Experimentally, unstrained Ga2Se2Te (I41md) has a volume of 28.26 Å³/atom (diffraction).
Q: What does r2SCANh give for Ga₂Se₂Te [I4₁md, #109] (-3% biaxial strain in the (110) plane)?
A: The volume is 27.9 Å³/atom.

Q: What does optB88-vdW give for GaAlNP [P3m1, #156] (-2.25% uniaxial strain along [11-20])?
A: The volume is 15.5 Å³/atom.

Q: What does PET-OMAD-S (machine-learned potential) give for CoCN₂ (cobalt cyanamide) [P6₃/mmc, #194]?
A: The volume is 8.5 Å³/atom.

Task: estimate the r2SCAN result for Sr₂AuSi [Amm2, #38].
Answer: volume 29.2 Å³/atom

Q: What does PBEsol give for InAl₄P₃As₂ [R3m, #160] (at 3 GPa)?
A: The volume is 21.5 Å³/atom.

Q: What does PET-MAD-S 1.6 (machine-learned potential) give for Cs₂NaCdF₆ [Fm3̄m, #225] (+3.6% biaxial strain in the (001) plane)?
A: The volume is 18.4 Å³/atom.

Q: What does HSE06 give for CsK2Cu3As2 [R-3m] (at 2 GPa)?
A: The volume is 25.0 Å³/atom.

Task: estimate the LDA result for InAsO₄ (indium(III) arsenate) [Cmcm, #63].
Answer: volume 12.6 Å³/atom

Task: estimate the r2SCAN result for Hf2SnAs3 [P-4m2].
Answer: volume 20.1 Å³/atom

Task: estimate the PBEsol result for Ba₃Lu₂O₇ [I4/mmm, #139] (-1% biaxial strain in the (110) plane).
Answer: volume 16.1 Å³/atom

Q: What does LDA give for FeAlGe [P4/nmm]?
A: The volume is 13.5 Å³/atom.

In experiments on unstrained Au3Cu (Pm-3m), the volume is 15.58 Å³/atom (diffraction).
Q: What does r2SCAN give for L12-ordered Au₃Cu (-1% biaxial strain in the (110) plane)?
A: The volume is 16.0 Å³/atom.

Q: What does optB88-vdW give for GeSiS₄ [I4̄, #82] (remark: doubtful: it relaxed to a cell whose proportions differ from the given one's by over 8%)?
A: The volume is 22.9 Å³/atom.

Q: What does PBEsol give for Ti₆Zn₂AlIn₃ [I4mm, #107]?
A: The volume is 16.8 Å³/atom.

Task: estimate the HSE06 result for HfTiMnCo [P4mm, #99].
Answer: volume 14.2 Å³/atom

Experiment gives unstrained AlPO4 (P3121) a volume of 12.89 Å³/atom (diffraction).
Q: What does LDA give for cristobalite-type AlPO4 [I-4] (+1.5% uniaxial strain along [100])?
A: The volume is 13.8 Å³/atom.

Task: estimate the HSE06 result for InAl₃P₃Sb [Pmm2, #25] (-1.5% biaxial strain in the (001) plane).
Answer: volume 23.4 Å³/atom

Q: What does r2SCAN+SOC give for Hf₅Cd [P4/mmm, #123] (-1% uniaxial strain along [100])?
A: The volume is 21.9 Å³/atom.

Q: What does PET-OMAD-S (machine-learned potential) give for pyrite-type SnN₂?
A: The volume is 10.9 Å³/atom.

Experiment gives NaBiO2 (C2/c) a volume of 15.60 Å³/atom (diffraction).
Q: What does PBEsol give for NaBiO2 [C2/c]?
A: The volume is 15.2 Å³/atom.

Task: estimate the PBEsol result for Cu₂GeS₃ (copper germanium sulphide) [Cmc2₁, #36].
Answer: volume 17.9 Å³/atom

In the lab, Sc2RuIn (P4/mmm) at ambient pressure shows a volume of 19.23 Å³/atom (293 K, diffraction).
Task: estimate the r2SCAN result for Sc₂RuIn [P4/mmm, #123] (at 6 GPa).
Answer: volume 18.3 Å³/atom

Task: estimate the r2SCAN result for SnSi₃CGe₃ [Pmm2, #25].
Answer: volume 19.7 Å³/atom

Q: What does HSE06 give for Cs2SrOsO6 [Fm-3m]?
A: The volume is 16.9 Å³/atom.

Task: estimate the PBEsol result for Zr₃PdPt₂Zn₃In₃ [Imm2, #44] (at 20 GPa).
Answer: volume 15.7 Å³/atom

Task: estimate the PET-OMat-S (machine-learned potential) result for Li₃Co₄Ni₂Ge₃ [Imm2, #44].
Answer: volume 11.1 Å³/atom

Task: estimate the r2SCAN result for Ti₂Pd₂GeSi [R3m, #160] (+2.4% biaxial strain in the (0001) plane).
Answer: volume 17.5 Å³/atom

Task: estimate the PET-OMAD-S (machine-learned potential) result for Zr3Mo [Cmmm].
Answer: volume 19.9 Å³/atom

As measured, HfSiO4 (I41/amd) has a volume of 10.73 Å³/atom (diffraction).
Q: What does PBEsol give for HfSiO4 [I41/amd]?
A: The volume is 10.7 Å³/atom.

Q: What does rVV10 give for PdTeO₃ [P2₁/m, #11] (-1% biaxial strain in the (001) plane)?
A: The volume is 15.5 Å³/atom.

Experimentally, GaNbO4 (C2) has a volume of 12.59 Å³/atom (diffraction).
Q: What does PET-MAD-S 1.6 (machine-learned potential) give for GaNbO₄ (gallium orthoniobate) [Pnc2, #30]?
A: The volume is 10.6 Å³/atom.

Q: What does LDA give for HfTiSe₄ [P2/m, #10] (-2% biaxial strain in the (100) plane)?
A: The volume is 20.8 Å³/atom.